DD-r²SCANH run on Rb2K2Sr3CaP4 (space group Fmm2) finished: theoretical minimum direct band gap = 2.554 eV
r²SCAN run on Si (elemental silicon) (space group Ia-3, no. 206), at 2 GPa finished: polycrystalline longitudinal sound velocity = 8.914 km s⁻¹, transverse acoustic velocity vT in polycrystalline form = 5.503 km s⁻¹, θD^el = 690.1 K [expt.: Si (Fd-3m) at ambient pressure: longitudinal speed of sound = 9 km/s (anisotropic), transverse speed of sound = 5.34 km/s; Si (Ia-3) at ambient pressure: Debye temperature = 517 K (polycrystal, calorimetric, low-temperature heat capacity)]
r²SCAN+D3(BJ)-ATM run on BaSrC4 (space group P-1, no. 2) (remark: doubtful: it includes the strain energy of another functional's geometry) finished: formation energy = -0.2 eV atom⁻¹
HSE06+D3(BJ) run on Te2Se (space group R3m, no. 160) finished: theoretical minimum direct band gap = 0.927 eV
r²SCAN run on GaNbO4 (gallium orthoniobate) (space group F-43m, no. 216) finished: cell length a = 8.431 Å, D_calc = 2.512 g/cm3, mean nearest-neighbor separation = 1.820 Å
r²SCAN+D3(BJ) run on Ca2HgO2Cl2 (space group C2/m, no. 12) finished: theoretical VBM–CBM gap = 3.9 eV
GGA-PBEsol run on BaNb2O6 (barium metaniobate) (space group Pbam, no. 55) finished: Hill shear modulus = 59.68 GPa, E_Hill = 154.7 GPa, ν (Hill average) = 0.296, polycrystalline longitudinal sound velocity = 6.033 km s⁻¹, transverse acoustic velocity vT in polycrystalline form = 3.248 km s⁻¹
HSE run on CaMgAu2 (space group P4/mmm, no. 123) (remark: without LO-TO splitting) finished: maximum zone-center phonon frequency (no LO-TO splitting) = 231 cm⁻¹
WC run on RhCu4Al5 (space group P4/m, no. 83) finished: density of states within about 0.2 eV of the Fermi energy = 0.227 states/eV per atom
r²SCAN run on Al3PAs2 (space group I-4m2, no. 119) finished: theoretical VBM–CBM gap = 1.8 eV
HSE run on InGa4SbP4 (space group Cm, no. 8) finished: hole effective mass mh* harmonically averaged over directions = 0.278 m0, alloy formation enthalpy from the Imm2 parent compounds InGa4Sb5 and InGa4P5 = 29.97 meV per atom
HSE run on Sc3HgGa2 (space group P4/mmm, no. 123) finished: elastic stiffness c33 = 103.9 GPa, elastic stiffness c44 = 70.81 GPa, ν (Hill average) = 0.286, polycrystalline longitudinal sound velocity = 4.583 km s⁻¹, transverse acoustic velocity vT in polycrystalline form = 2.508 km s⁻¹, θD^el = 308.2 K
HSE run on LiSrSb (space group P63/mmc, no. 194) finished: theoretical VBM–CBM gap = 1.4 eV
HISS run on WMo2Se2Te4 (space group P3m1, no. 156), +2% biaxial strain in the (0001) plane finished: theoretical VBM–CBM gap = 0.6 eV
SevenNet-0 (machine-learned potential) run on Zr2PtAl3 (space group P3m1, no. 156) (remark: without LO-TO splitting) finished: maximum zone-center phonon frequency (no LO-TO splitting) = 392 cm⁻¹
r²SCAN run on Lu2NS (space group R3m, no. 160), on the lattice of Sc2NS finished: resistivity ρ at 300 K = 27 uOhm cm
optPBE-vdW run on Ag3SO4F (space group P-43m, no. 215) finished: hole effective mass mh* harmonically averaged over directions = 1.406 m0
r²SCAN run on Cs3BO3 (cesium orthoborate) (space group P63/m, no. 176) finished: direction-averaged optical dielectric constant = 2.403, n_avg (long-wavelength limit, mean over directions) = 1.550
r²SCAN run on rutile-type ruthenia, +2.25% shear strain between [100] and [001] finished: resistivity ρ at 300 K = 32 uOhm cm [expt.: unstrained RuO2 (rutile, P42/mnm): resistivity = 35.2 μΩ cm (300 K)]
r²SCAN run on W3Nb (space group Cmcm, no. 63) finished: density of states within about 0.2 eV of the Fermi energy = 0.324 states/eV per atom
GGA-PBEsol run on BaZnBO3F (space group P-6, no. 174), +3% biaxial strain in the (11-20) plane, other dimensions held finished: theoretical VBM–CBM gap = 3.5 eV [expt.: unstrained BaZnBO3F (P-6): optical gap = 5.56 eV (UV cut-off)]
GGA-PBEsol run on Ce2TiAlO6 (space group R-3, no. 148) finished: cell volume per atom = 11 Å³ per atom
r²SCAN run on K2CdSnCl6 (space group R-3, no. 148) finished: cell volume per atom = 30 Å³ per atom
GGA-PBEsol run on BeOsSi (space group I4mm, no. 107) finished: minimum optical phonon frequency ω_min at the Γ point (imaginary modes negative) = 284.7 cm⁻¹, direction-averaged optical dielectric constant = 15.81, n_avg (long-wavelength limit, mean over directions) = 3.977